[DFT-PBEsol] orthorhombic boron nitride (BN) [Cmc2_1, orthorhombic], substitutional O impurity at the N site, (11-20)-oriented, in-plane biaxial strain of +1.6%, 1 of 16 sites doped: net spin magnetisation per cell = 0.999 μ_B
[DFT-PBE] cesium iodide (CsI), (001)-oriented slab, thickness ≈ 8 Å: calculated Eg^dir = 3.978 eV
[DFT (r2SCAN)] TcO2 [P21/c], (010) surface, 4.8 Å film: work function φ = 5.42 eV
[DFT-PBEsol] rhombohedral BaSc2B2O7 [R32, rhombohedral]: bulk modulus K = 75 GPa
[DFT (LDA)] monoclinic PdNi [C2/m, monoclinic], (001) face, 8.6 Å slab: net magnetization = 0.52 μB/atom
[rSCAN] cubic germanium nitride (Ge3N4) [I-43d, cubic], neutral vacancy on the N sublattice, 28-atom simulation cell, Ge-rich chemical potentials (remark: doubtful: it includes the strain energy of another functional's geometry): formation energy E_f = 2.82 eV
[DFT-PBE] Co2Si [Pnma], (010) surface, 7.4 Å film: work function φ = 4.84 eV
[DFT-PBEsol] dhcp cobalt [P6_3/mmc, hexagonal], (0001) face, 6.0 Å slab: surface energy per unit area = 2.56 J/m2 [experimental value: Co (Fm-3m): mean surface energy = 1.95 J/m² (solid at melting point)]
[DFT-PBEsol] SnGeSb2Te5 [Cm]: shortest interatomic distance d_min = 2.828 Å
[rSCAN] GaAlP2 [P3m1], (11-20) surface, 5.8 Å film: E_vac − E_CBM = 4.57 eV
[r2SCAN+SOC] HfTaCN [P1], neutral Ta vacancy (site 2 of 3), 24-atom cell, from the pure elements (remark: doubtful: it includes the strain energy of another functional's geometry): formation energy E_f = 4.76 eV
[MACE-MPA-0 (machine-learned potential)] rutile titanium dioxide [P4_2/mnm, tetragonal], neutral H at an interstitial site, 24-atom simulation cell, O-rich chemical potentials: formation energy E_f = -0.24 eV
[HSEsol] zinc-blende copper(I) chloride [F-43m, cubic]: calculated band gap = 2.33 eV [experimental value: band gap = 3.39 eV (2 K)]
[SevenNet-l3i5 (machine-learned potential)] cubic tungsten (W) [Im-3m, cubic], vanadium at a substitutional site, substituted fraction x = 1/32: substitutional energy = -0.36 eV
[DFT-PBEsol] KSnAs, (10-10) film, about 7 Å thick, with P for the outermost As: mean nearest-neighbor separation = 2.801 Å, distance between the outermost atomic planes = 6.145 Å, distance from a substituted site to the nearest host atom in the film = 2.600 Å
[rev-vdW-DF2] hexagonal TiMoS4 [P-6m2, hexagonal], substitutional Cr impurity at the Mo site, substituted fraction x = 1/4 (remark: doubtful): density of states N(E) averaged over approximately EF ± 0.4 eV = 0.233 states/eV per atom
[DFT-PBEsol] fcc copper: bulk modulus K = 169 GPa [experimental value: bulk modulus = 131 GPa (approximate)]
[HSE06@PBE] KBiS2 [R-3m], (11-20) surface, 4.2 Å film: calculated Eg^dir = 3.155 eV [experimental value: bulk KBiS2 (alloy, Fm-3m): band gap = 1.23 eV (diffuse reflectance)]
[DFT (r2SCAN)] trigonal Al2Cu [P-3m1, trigonal]: density of states N(E) averaged over approximately EF ± 0.4 eV = 0.238 states/eV per atom
[PET-OMat-S (machine-learned potential)] orthorhombic CoNiSi [Pmn2_1, orthorhombic], (100) face, 7.4 Å slab: surface energy per unit area = 2.24 J/m2
[DFT-PBEsol] monoclinic ordered Sc0.5In0.25Ga0.25N [P2_1/m, monoclinic], substitutional Pb impurity at the Ga site, substituted fraction x = 1/4: substitutional energy = 3.54 eV
[DFT (r2SCAN)] CdZnTe2 [R3m], Al substituting for Cd, 25% Al: cell length a = 4.457 Å, lattice constant c = 22.15 Å, average distance from the dopant site to its 4 nearest neighbors = 2.713 Å, ΔV_atom/V_atom = -0.251 %
[optB88-vdW] orthorhombic tungsten ditelluride (WTe2) [Pmn2_1, orthorhombic], free-standing 2D crystal, 3-layer: density of states N(E) averaged over approximately EF ± 0.2 eV = 0.197 states/eV per atom
[GFN1-xTB (tight binding)] cubic Si4Ge3C [P-43m, cubic]: vL (polycrystal) = 6.658 km s⁻¹, transverse sound velocity vt of the polycrystalline aggregate = 3.573 km s⁻¹, Debye temperature ΘD from the average sound velocity = 441.4 K
[PET-MAD-S 1.6+D3(BJ) (machine-learned potential)] triclinic ordered SnS0.75Se1.25 [P1, triclinic], substitutional Bi impurity at the Sn site (site 3 of 4), substituted fraction x = 1/8: substitutional energy = 1.11 eV
[DFT (r2SCAN)] tetragonal Nb2Rh5Cu2Al5 [P4mm, tetragonal]: density of states N(E) averaged over approximately EF ± 0.4 eV = 0.415 states/eV per atom
[PBE+D3(BJ)] trigonal ordered Zr0.5Ti0.5S2 [P-3m1, trigonal], neutral Zr self-interstitial, biaxial ε∥ = +1% on (0001), 24 atoms/cell: maximum host-atom displacement Δr_max = 0.169 Å
[PET-OMat-S (machine-learned potential)] Ga3PAs2 [Imm2], (100) surface, 7.9 Å film: surface energy per unit area = 0.59 J/m2
[HSE06@PBE] hexagonal gallium nitride, (10-10) face, 11.0 Å slab: ionization potential (IP) = 6.54 eV [experimental value: GaN (P63mc): ionisation energy = 7.5 eV (p-type; sum of electron affinity and band gap)]
[DFT-PBE] orthorhombic NiPdGe2 [Pmn2_1, orthorhombic]: lowest ω_opt(Γ) (< 0 if imaginary) = 82.12 cm^-1
[PBE+D3(BJ)] monoclinic MoSTe [Cm, monoclinic], free-standing 2D crystal, 1L: calculated band gap = 1.22 eV
[DFT-PBEsol] Cs2NF [Imm2]: cell length a = 3.703 Å, b-axis lattice constant = 7.479 Å, lattice constant c = 7.331 Å, mass per unit volume = 4.889 g/cm^3, mean nearest-neighbor separation = 2.846 Å, shortest interatomic distance d_min = 2.832 Å